[DFT-r2SCAN] Cd2OSe (I-42d): calculated direct band gap = 0.29 eV
[r2SCAN+rVV10] YCl₃ (yttrium chloride) (C2/m): calculated direct band gap = 5.12 eV
[r2SCAN+rVV10] Au₂CaSiTe₄ (I222): calculated direct band gap = 0.72 eV, calculated fundamental gap including spin–orbit effects = 0.70 eV
[DFT-r2SCAN] Ca₂ClO₄V (Pbcm): calculated direct band gap = 3.85 eV
[r2SCAN+rVV10] Ba₃InS₆Y (R3̄c): calculated direct band gap = 3.03 eV
[DFT-r2SCAN] GdAlO₃ (gadolinium aluminate) (Imma): calculated direct band gap = 4.59 eV [lab value: GdAlO3 (Pnma): optical gap = 7.08 eV (host exciton energy)]
[DFT-r2SCAN] B₂K₄O₅ (C2/c): calculated direct band gap = 4.42 eV
[DFT-r2SCAN] InS (Pnnm): calculated direct band gap = 2.12 eV [lab value: smallest direct gap = 2.58 eV (orthorhombic, single crystal, 10 K, optical absorption)]
[DFT-r2SCAN] Cu₂Mg₇O₉ (P1̄): calculated direct band gap = 1.16 eV
[r2SCAN+rVV10] K2HgSnSe4 (I-42m): calculated direct band gap = 1.99 eV, calculated fundamental gap including spin–orbit effects = 1.85 eV [lab value: K2HgSnSe4 (tetragonal): band gap = 2.01 eV]
[r2SCAN+U] IrMnO₆Sr (P312): calculated direct band gap = 0.85 eV, calculated fundamental gap including spin–orbit effects = 0.55 eV
[DFT-r2SCAN] KAsO₂ (potassium arsenite) (Pbcm): calculated direct band gap = 4.33 eV
[DFT-r2SCAN] Li₃GaF₆ (lithium hexafluorogallate) (Pna2₁): calculated direct band gap = 7.80 eV
[DFT-r2SCAN] Na₄O₅U (I4/m): calculated direct band gap = 2.45 eV, calculated fundamental gap including spin–orbit effects = 2.08 eV
[DFT-r2SCAN] CuIrO₆Sr₃ (C2/c): calculated direct band gap = 0.34 eV
[r2SCAN+rVV10] Ba₂IP₇ (P2₁/m): calculated direct band gap = 2.05 eV, calculated fundamental gap including spin–orbit effects = 1.84 eV